Calculated properties

DFT (LDA) run on rock-salt NaF (Fm-3m, no. 225), at a pressure of 6 GPa finished: volume per atom = 10.6 Å3/atom [expt.: NaF (Fm-3m) at ambient pressure: volume = 12.49 Å³/atom (341 K, diffraction)]
AM05 run on CaZn2Si2 (P4/nmm) finished: heat of formation = -0.29 eV per atom
DFT (PBE) run on GeSb2Te4 (R-3m), +1.5% biaxial strain in the (10-10) plane finished: volume per atom = 31.3 Å3/atom
DFT (r2SCAN) run on C40 VSi2 (P6_422, no. 181) finished: heat of formation = -0.47 eV per atom [expt.: formation enthalpy = -30 kcal/mol, or -0.434 eV/atom (298 K)]
DFT (r2SCAN) run on Sc4YN5 (Immm, no. 71) finished: polycrystalline shear wave velocity = 5.757 km/s, θD from elastic constants = 824.5 K
DFT (LDA) run on YIn3N4 (Pm-3m, no. 221) finished: volume per atom = 12.9 Å3/atom
DFT (r2SCAN) run on Y2AlSi2 (Immm, no. 71), +3% uniaxial strain parallel to [010] finished: volume per atom = 20.6 Å3/atom [expt.: unstrained Y2AlSi2 (Immm): volume = 20.17 Å³/atom (diffraction)]
SevenNet-l3i5 (machine-learned potential) run on CoCuAl (Pm, no. 6) finished: lowest q = 0 optical phonon frequency ν_opt (minus sign if imaginary) = -100.2 cm⁻¹
r2SCAN+D3(BJ)-ATM run on In5GaN6 (P31m, no. 157) finished: computed lowest direct band-gap energy E_dir = 0.317 eV
DFT (PBEsol) run on 2H-SiGe finished: K0 = 81 GPa
GW (G0W0@PBEsol) run on InAlN2 (P3m1, no. 156), biaxially strained by -0.5% in the (0001) plane finished: computed energy gap = 1.92 eV [expt.: Al0.5In0.5N (alloy, wurtzite, P63mc): optical gap = 2.56 eV (film, sputtered on sapphire, degenerate n-type 10^20-10^21 cm-3, Burstein-Moss shifted)]
WC run on anatase HfO2 finished: computed energy gap = 4.32 eV [expt.: HfO2 (phase not stated): band gap = 5.6 eV]